NaRhF6 (sodium rhodium fluoride) in #148; HSE06; theoretical band gap 1.9 eV
CaZnSSe in P-4m2; PET-OMat-S (machine-learned potential); volume per atom 27 Å³/atom
As1 In3 Te4 Zn1 in #1, cell parameters taken from ZnIn3AsSe4; HISS; theoretical band gap 1.9 eV
W-Rh-Cu compound WRhCu2 in #123; HSE06; average DOS within approximately ±0.2 eV of the Fermi level 0.771 states/eV per atom; mean carrier speed at the Fermi energy 4.008 10⁵ m/s
Pt2InF8 in C2/m, +3% biaxial strain in the (010) plane, other dimensions held; r2SCAN+SOC; average DOS within approximately ±0.4 eV of the Fermi level 0.219 states/eV per atom
ordered Cd0.25Hg0.75Te in #121, at 3 GPa; r2SCAN (remark: without LO-TO splitting); highest-frequency Γ mode without LO–TO splitting 165 cm-1
BS in P-3m1, on the lattice of BSe; PBEsol+D3(BJ); min. optical phonon freq. at Γ (imag. as negative) 197.2 cm-1
ordered BaSrZn0.5Cd0.5 in #38; HSE06; volume per atom 43 Å³/atom
ScAg5Si (scandium silver silicide) in #123; rev-vdW-DF2 (remark: doubtful: it includes the strain energy of another functional's geometry); ΔH_f 0.0 eV/atom
Al-Sc-Zr compound Al2Sc2Zr in #139; TM; average DOS within approximately ±0.2 eV of the Fermi level 0.949 states/eV per atom
CsBe4P3 (cesium beryllium phosphide) in #123; r2SCAN; lattice constant a 3.681 angstrom; lattice parameter c 10.11 angstrom; mass per unit volume 3.172 g/cm³; mean nearest-neighbour (NN) spacing 2.364 angstrom
magnesium monosulfide in #186; PBEsol (remark: without LO-TO splitting); highest-frequency Γ mode without LO–TO splitting 410 cm-1; vs expt.: MgS (Fm-3m): highest zone-centre phonon = 240 cm⁻¹ (infrared spectroscopy)
ordered ZnS0.5Te0.5 in #122; r2SCAN; min. optical phonon freq. at Γ (imag. as negative) 70.09 cm-1
wurtz-stannite Ag2CdSiS4, +3.6% [010]/[100] shear strain; r2SCAN; min. optical phonon freq. at Γ (imag. as negative) 31.62 cm-1
TaAlC2 (tantalum aluminum carbide) in #123; LDA; volume per atom 10 Å³/atom
As3 Cd3 S2 Sc3 Se1 in #8; HSE06; volume per atom 28 Å³/atom
osmium tetraphosphide in #20; SevenNet-0 (machine-learned potential); arithmetic mean of the Voigt and Reuss shear moduli 35.00 GPa; VRH-averaged elastic modulus E 97.79 GPa; Poisson's ratio ν_H in the Hill approximation 0.397; longitudinal sound velocity v_l (polycrystalline) 5.562 km/s; v_t (polycrystal) 2.300 km/s; Debye temperature from elastic constants 309.0 K
Rb2CaThO4 in P2/m, +3.6% biaxial strain in the (010) plane, other dimensions held; HISS; theoretical band gap 4.9 eV
Mg6PbO8 (magnesium lead oxide) in #225; PBEsol; ΔH_f -2.3 eV/atom
Ba1 Cl6 Si1 in #225; PBEsol; volume per atom 35 Å³/atom
Ti2Os in P-3m1; SevenNet-l3i5 (machine-learned potential); elastic stiffness c44 46.23 GPa; Poisson's ratio ν_H in the Hill approximation 0.390; longitudinal sound velocity v_l (polycrystalline) 4.974 km/s; v_t (polycrystal) 2.114 km/s; Debye temperature from elastic constants 285.7 K
Y4PAsBiSb in P2/m; MACE-MPA-0 (machine-learned potential); bulk modulus B_0 66 GPa
TiVP (titanium vanadium phosphide) in #189; PBEsol; bulk modulus B_0 200 GPa
bismuth orthoniobate in #88; r2SCAN; min. optical phonon freq. at Γ (imag. as negative) 70.01 cm-1
Ti3Se2 in I4/mmm; r2SCAN+D3(BJ); average DOS within approximately ±0.4 eV of the Fermi level 0.523 states/eV per atom; frequency of the highest optical mode at Γ in the computed cell 335.3 cm-1
La3CuGe3 (lanthanum copper germanide) in #44, -3% biaxial strain parallel to (001); HSE06; theoretical band gap 0.0 eV
Ta3Ru in P4/mmm; PET-OMat-S (machine-learned potential); min. optical phonon freq. at Γ (imag. as negative) 111.0 cm-1
Zn2SSe in P3m1; Stillinger-Weber (force field); ΔE (vs. R3m phase) 0.00 meV/atom
ordered VW0.5Mo0.5 in #225, cell parameters taken from Ta2WMo; HSE06; average DOS within approximately ±0.2 eV of the Fermi level 0.928 states/eV per atom; mean carrier speed at the Fermi energy 5.282 10⁵ m/s
Hg3 S2 Se1 in #36; HSEsol; theoretical band gap 0.2 eV
TiTa3V2N6 (titanium tantalum vanadium nitride) in #155; PET-OMat-S (machine-learned potential) (remark: without LO-TO splitting); highest-frequency Γ mode without LO–TO splitting 660 cm-1
ordered In0.2Al0.8N in #160; MS0; theoretical band gap 1.6 eV; vs expt.: In0.2Al0.8N (alloy, P63mc): band gap = 4.24 eV (film, along c, 300 K, spectroscopic ellipsometry)